## trigonal ordered In0.5Ga0.5Se0.75Te0.25 in P3m1
PBE+D3(BJ) results
lowest optical phonon at the zone centre (negative if imaginary): 19.27 cm⁻¹

## orthorhombic SiPbN2F2 in Cmmm, P = 2.5 GPa
AM05 results
calculated band gap: 0.0 eV

## SiC in Imm2
PET-OMat-S (machine-learned potential) results
volume: 11 Å³ per atom
experiment: SiC (R3m): volume = 10.35 Å³/atom (diffraction)

## orthorhombic MnCoNi6 in Pmm2
AM05 results
remark: doubtful: it includes the strain energy of another functional's geometry
formation energy: 0.0 eV per atom

## Ti3SnO8 in C2/m, +2.4% biaxial strain in the (001) plane
GFN1-xTB (tight binding) results
calculated band gap: 1.4 eV

## tetragonal ordered Sc0.5Al0.5N in P4/mmm, (100)-plane biaxial strain: +0.8%
GGA-PBEsol results
volume: 10 Å³ per atom

## PdNi6AgIn4 in Pmm2, +2.25% biaxial strain in the (001) plane
PET-OMAD-S (machine-learned potential) results
volume: 17 Å³ per atom

## monoclinic LuGa3O6 in Cm, (010)-plane biaxial strain: +1.2%
PBE+D3(BJ) results
hole mass (harmonic mean over directions): 0.973 m_e

## W4SSe6Te in Cm
r²SCAN results
remark: doubtful
mean electron effective mass: 0.50 electron masses

## rhombohedral barium titanate
HSE03 results
calculated smallest direct gap: 3.810 eV
experiment: BaTiO3 (P4mm): smallest direct gap = 3.05 eV (298 K, optical absorption)

## trigonal FeCoNi in P3m1
MACE-MPA-0 (machine-learned potential) results
elastic constant C44: 60.49 GPa
Poisson's ratio (Hill average): 0.322
longitudinal speed of sound in a polycrystal: 5.429 km/s
transverse speed of sound in a polycrystal: 2.781 km/s
elastic Debye temperature: 413.1 K
experiment: FeCoNi (alloy, Fm-3m): Poisson's ratio = 0.34 (isotropic average from single-crystal sound velocities)

## hexagonal InBP2 in P-6m2, in the GaBP2 lattice
rev-vdW-DF2 results
mean distance to the nearest neighbour: 2.088 Å
mean distance from the In site to its 3 nearest neighbours: 2.088 Å

## Ge2ZnO3 in C2/m
GGA-PBEsol results
formation energy: -1.2 eV per atom

## chalcopyrite silver gallium sulfide
GGA-PBEsol results
elastic constant C33: 85.49 GPa
elastic constant C44: 26.94 GPa
Poisson's ratio (Hill average): 0.363
longitudinal speed of sound in a polycrystal: 4.606 km/s
transverse speed of sound in a polycrystal: 2.137 km/s
elastic Debye temperature: 260.0 K
experiment: C33 = 75.8 GPa (chalcopyrite, Brillouin scattering), C44 = 24.1 GPa (tetragonal, single crystal, 298 K), Poisson's ratio = 0.37, Debye temperature = 255 K (T → 0 K)

## tetragonal ordered PbNb0.5Ta0.5O3 in P4/mmm
SevenNet-0 (machine-learned potential) results
remark: without LO-TO splitting
highest zone-center phonon frequency: 530 cm⁻¹

## monoclinic TaNbC in P2/m, (001)-plane biaxial strain: +0.5%
GGA-PBEsol results
density of states within about 0.2 eV of the Fermi level: 0.310 states/eV per atom
energy relative to the unstrained cell: 0.857 meV/atom
mean in-plane stress, positive in tension: 2.388 GPa